First-principles data

Crystal	Symmetry	System	Theory	Remark	Result	measured
ordered In0.5Ga0.25Al0.25As	Cm	-	DFT-LDA	-	formation energy -0.30 eV/atom	-
scandium(III) selenide (Sc2Se3)	-	sheet, two stacked monolayers, same orientation, selenium above deeper-lying selenium	r²SCAN	-	IP 6.65 eV	-
Nb2S (niobium sulfide)	P4/nmm	-	HSE06+D3(BJ)	-	formation energy -0.89 eV/atom	-
NbWFe2Co8	P-4m2	1 + 1 superlattice	GGA-PBEsol	-	density of states within about 0.4 eV of the Fermi energy 1.296 states/eV per atom; spin polarization around the Fermi energy -50.00 %; largest atomic spin magnetic moment 2.541 Bohr magnetons	-
BaLa2Co	R3m	-	HSE	-	formation energy 0.11 eV/atom	-
Nb-Zn compound Nb3Zn	Pm-3n	-	MS-B86bl	doubtful: it includes the strain energy of another functional's geometry	formation energy 0.00 eV/atom	-
Pb3SeSI2	Cm	1:1 superlattice	GGA-PBEsol	-	directional harmonic mean hole mass ⟨1/m_h*⟩⁻¹ 0.388 m0	-
Pt-Au-Al compound PtAuAl	Cmmm	1:1 superlattice	GGA-PBEsol	-	bulk modulus 178 GPa	-
AgIn3SbAsSe2	Pmm2	3:3 superlattice	r²SCAN	-	calculated density 5.594 g/cc; mean nearest-neighbour distance 2.671 angstrom; lattice parameter along the a axis 4.399 angstrom; lattice parameter b 13.21 angstrom; c-axis lattice parameter 12.37 angstrom; average distance from Sb to its 4 nearest neighbors 2.792 angstrom	-
Ti-Pd compound TiPd2	I4/mmm	-	vdW-DF-cx	-	theoretical band gap 0.00 eV	-
Zr2HfGeO8	P-1	2:2 superlattice	r²SCAN	-	calculated density 7.062 g/cc; mean nearest-neighbour distance 1.914 angstrom; lattice parameter along the a axis 6.286 angstrom; lattice parameter b 6.363 angstrom; c-axis lattice parameter 7.163 angstrom; average distance from Ge to its 4 nearest neighbors 1.793 angstrom	-
SrNiS3	P63/mmc	-	PBEsol+DMFT	-	theoretical band gap 0.00 eV	-
La-Au-Ga compound La4Au3Ga	Pmm2	-	GGA-PBEsol	-	formation energy -0.71 eV/atom	-
cubic antiperovskite Ca3GeO	Pm-3m	-	GGA-PBEsol	-	mean atomic volume 20.4 Å³ per atom	volume 21.14 Å³/atom (diffraction)
DyCo2BC	I4mm	-	SevenNet-l3i5 (machine-learned potential)	-	bulk modulus 174 GPa	-
La2C2N4BrCl	Pm	1 + 1 superlattice	r²SCAN	-	electron effective mass m* 2.06 m0	-
Mn-Co-Al compound MnCo2Al	Fm-3m	-	WC	-	magnetic moment per atom 1.00 Bohr magnetons per atom	saturation moment per atom 0.99 μB (polycrystal, 5 K, SQUID magnetometry)
Ti4Ni3Pt3	C2/m	2 + 2 superlattice	r²SCAN	-	mean atomic volume 14.2 Å³ per atom	-
ordered Mg0.5Zn0.5S	P3m1	1:1 superlattice	r²SCAN	-	directional harmonic mean hole mass ⟨1/m_h*⟩⁻¹ 0.550 m0; Hill-averaged shear modulus G_H 25.78 GPa; Young's modulus (Voigt–Reuss–Hill average) 68.61 GPa; ν_H 0.331; isotropic aggregate V_P 5.809 km/s; speed of sound (shear waves, polycrystal) 2.921 km/s	-
ordered CaAl2Sn0.5Ge0.5	Cmmm	-	GGA-PBEsol	-	density of states within about 0.4 eV of the Fermi energy 0.428 states/eV per atom	-
AgGa3AsPSe2	Pmm2	1:1 superlattice	GGA-PBEsol	-	formation energy -0.36 eV/atom	-
Al2Ga2N2PAs	Amm2	1:1 superlattice	PET-OMat-S (machine-learned potential)	-	mean atomic volume 16.0 Å³ per atom	-
TlAgS (thallium silver sulfide)	P4/nmm	-	MS2	-	mean atomic volume 23.1 Å³ per atom	-
rock-salt YN	Fm-3m	-	GGA-PBEsol	-	mean atomic volume 14.3 Å³ per atom	volume 14.65 Å³/atom (diffraction)
CeSnO4	P4/nmm	2 + 2 superlattice	r2SCAN+D3(BJ)-ATM	-	directional harmonic mean hole mass ⟨1/m_h*⟩⁻¹ 1.343 m0	-
Zn2Sn2Ge2P2BiAs	P1	1:1 superlattice	HISS	-	mean atomic volume 23.1 Å³ per atom	-
ZrSnPt2S2Se6	Pm	1:1 superlattice	r2SCAN+D3(BJ)	-	theoretical band gap 0.70 eV	-
MgGeSbAs	P-4	2:2 superlattice	r²SCAN	-	formation energy -0.23 eV/atom	-
Co2HfSiGe	I4mm	1:1 superlattice	LAK	doubtful: it includes the strain energy of another functional's geometry	formation energy -0.35 eV/atom	-
InAu2Sb (indium gold antimonide)	Amm2	-	r2SCAN+D4	doubtful: it includes the strain energy of another functional's geometry	formation energy -0.12 eV/atom	-
ordered Zn0.5Cd0.5As2	F222	1:1 superlattice	GGA-PBEsol	-	formation energy -0.05 eV/atom	-
Cs2MnCdBr6 (cesium manganese cadmium bromide)	P-3m1	1:1 superlattice	LDA+U	-	bulk modulus 21 GPa	-